| Compound | Symmetry | System | Theory | Remark | Result | experiment |
|---|---|---|---|---|---|---|
| SbGaSe2Te | - | two-dimensional crystal | r²SCAN+D3(BJ) | - | work function φ 5.50 eV | - |
| Cd5HgZn2Se8 | P3m1, No. 156 | +2% uniaxial strain along [0001], other dimensions held | PBE | - | strain energy per atom 2.557 meV atom⁻¹; tension-positive uniaxial stress 1.629 GPa | - |
| Ta8C5 | R-3m, No. 166 | +1.5% uniaxial strain along [0001] | PBE | - | unit-cell edge length a 6.225 Å; c lattice constant 15.48 Å; ρ 14.46 g/cm3; avg. NN distance rNN 2.194 Å; shortest C–X distance (X in the first shell) 2.190 Å; longest center-to-vertex distance in the C coordination polyhedron 2.213 Å | - |
| CdZnS2 | P6_3mc, No. 186 | +2% biaxial strain in the (10-10) plane, other dimensions held | PBEsol | - | me* 0.13 mₑ | - |
| CdHgSTe | P3m1, No. 156 | -1.5% biaxial strain in the (0001) plane | vdW-DF-C09 | - | strain energy per atom 2.953 meV atom⁻¹; mean in-plane normal stress in the tension-positive convention -1.129 GPa | - |
| Cu2ThN2 | P-3, No. 147 | at 6 GPa | PBEsol | - | V/N 12.7 Å³/atom | - |
| Tl6AsSbO6 | Cm, No. 8 | at 3 GPa | PBE | - | calculated lowest direct band-gap energy E_dir 1.189 eV | - |
| FeAu7 | I4/mmm, No. 139 | -1% uniaxial strain along [110] | PBEsol | - | density of states within about 0.4 eV of the Fermi energy 0.728 states/eV per atom; largest local magnetic moment (spin contribution) 3.119 μB; strain energy per atom 0.150 meV atom⁻¹; tension-positive uniaxial stress -0.436 GPa | - |
| IrPt | R-3m, No. 166 | +1.5% biaxial strain in the (10-10) plane | PBEsol | - | V/N 14.8 Å³/atom | - |
| SrZrO3 | Cm | on the lattice of CaZrO3 | GLLB-SC | - | calculated E_gap 5.88 eV | - |
| rock-salt ZrN | Fm-3m | - | LDA | - | V/N 11.6 Å³/atom | volume 11.99 Å³/atom (diffraction) |
| In2Ga2SSe3 | P3m1, No. 156 | +2% biaxial strain in the (0001) plane | PET-MAD-S 1.6+D3(BJ) (machine-learned potential) | without LO-TO splitting | highest phonon wavenumber at q = 0 (without LO–TO splitting) 288 cm-1 | - |
| Ag2BaSnS4 | C2/m, No. 12 | - | r²SCAN | - | calculated E_gap 0.00 eV | Ag2BaSnS4 (orthorhombic, I222): band gap 1.88 eV (single crystal) |
| Cs3Bi7Se12 | Cm, No. 8 | +1% uniaxial strain along [100] | HSE06@PBE | - | calculated lowest direct band-gap energy E_dir 1.064 eV | - |
| HfSi4C3Ge2 | R3m | - | rev-vdW-DF2 | - | formation enthalpy 0.04 eV per atom | - |
| NbAs | I41md | - | PBEsol | - | V/N 17.2 Å³/atom | volume 17.39 Å³/atom (diffraction) |